Simulation summary

N2OZr2 (I4/mmm) by DFT (PBEsol) (remark: doubtful: it relaxed to a cell whose proportions differ from the given one's by over 8%) -> calculated band gap 1.54 eV
AsTe3 (Pmmm), on the lattice of SbTe3 by r2SCAN meta-GGA -> calculated band gap 0.00 eV
C5H3ClN2O2 (P1), at 6 GPa by DSH -> calculated band gap 4.39 eV
SrCaCd2 (Fm-3m) by HSE06 hybrid DFT -> calculated band gap 0.00 eV
sodium lithium calcium phosphide Na2Li2CaP2 (R-3m) by RS-DDH -> calculated band gap 2.08 eV
beryllium mercury zinc sulfide BeHg2Zn2S5 (R3m) by AM05 -> calculated band gap 0.75 eV
O8P2SrZr (C2/m), on the lattice of BaZrP2O8 by r²SCAN0 -> calculated band gap 7.03 eV
La2AgIn3 intermetallic (P3m1), at 4.5 GPa by HISS -> calculated band gap 0.00 eV
ScAgSeTe (R-3m), at 1.5 GPa by DD-r²SCANH -> calculated band gap 1.67 eV
Ti2ZrVGe2 (P-4m2), -1.5% biaxial strain in the (001) plane, other dimensions held by SG4 -> calculated band gap 0.00 eV
Br3ClK2Pd (Amm2) by HSE06 hybrid DFT -> calculated band gap 2.70 eV
AuIn intermetallic (P63/mmc) by WC -> calculated band gap 0.00 eV; vs observed: AuIn (phase not stated): band gap 0 eV (a metal, no gap)
β-CN2Sr (R-3m) by HSE06 hybrid DFT -> calculated band gap 4.39 eV
B1 PbSe, -2.4% uniaxial strain along [111] by HSE06 hybrid DFT -> calculated band gap 0.54 eV; vs observed: unstrained PbSe (cubic, Fm-3m): band gap 0.27 eV (300 K)
SnHfSi2O7 (C2) by r2SCAN meta-GGA -> calculated band gap 3.42 eV
scandium indium aluminum nitride Sc2InAlN4 (C2/m) by r²SCANh -> calculated band gap 2.73 eV
AsGe5Nb3 (C2) by HSE06 hybrid DFT -> calculated band gap 0.00 eV
LuInS2 (R3m) by DFT (PBEsol) -> calculated band gap 0.47 eV
2H-S2W (P63/mmc) by DD-PBE0 -> calculated band gap 1.45 eV; vs observed: band gap 1.3 eV (single crystal, p-type)
BaZnOSe (Cmcm) by DSH -> calculated band gap 3.61 eV
HfRhAu2 intermetallic (P4/mmm) by SCAN -> calculated band gap 0.00 eV
strontium calcium oxide SrCaO4 (C2) by PBE0 -> calculated band gap 5.81 eV
barium strontium oxide Ba3Sr4O7 (Immm) by HSE06 hybrid DFT -> calculated band gap 3.85 eV
La4Sc4SeS (C2/m), on the lattice of La4Al4SeS by HISS+SOC -> calculated band gap 0.00 eV
Cd2Pb3S3Se2 (Imm2) by GW (G0W0 from r²SCAN) -> calculated band gap 1.49 eV
tetragonal rutile O2Sn, -0.75% biaxial strain in the (100) plane by GW (G0W0 from PBEsol) -> calculated band gap 2.63 eV; vs observed: unstrained O2Sn (P42/mnm): band gap 3.3 eV (powder, diffuse-reflectance absorption edge)
magnesium cadmium telluride MgCd2Te3 (Pm) by RS-DDH -> calculated band gap 2.14 eV
MgS2Te2Zn3 (C2), -0.8% uniaxial strain along [100] by evGW0@r²SCAN -> calculated band gap 3.06 eV
KLaSTe (R3m) by DD-PBE0 -> calculated band gap 2.65 eV
SrCoAl6 intermetallic (P4/mmm) by WC -> calculated band gap 0.00 eV
ScRhPtZn intermetallic (F-43m) by HSE06 hybrid DFT -> calculated band gap 0.00 eV
niobium nitride Nb3N (R-3c) by HSE06 hybrid DFT -> calculated band gap 0.00 eV